Computed values

With DFT (r2SCAN), we obtain for R8 Si (R3̄, rhombohedral) ((0001) plane strained biaxially by +1%) a volume of 18.5 Å³/atom. In the lab, unstrained Si (Fd-3m) shows a volume of 20.02 Å³/atom (diffraction).
Calculations on BaAl₂HfO₆ (R32, rhombohedral) (at a pressure of 4.5 GPa) with PET-OMAD-S+D3(BJ) (machine-learned potential) yield a volume of 10.3 Å³/atom.
Calculations on Sn₂GeC₂ (R3m, rhombohedral) with MACE-MPA-0 (machine-learned potential) yield a volume of 17.0 Å³/atom.
With DFT (r2SCAN), we obtain for In₃Ga₃PAs₅ (Pmm2, orthorhombic) (uniaxially strained by +1.5% along [001]) a volume of 25.2 Å³/atom.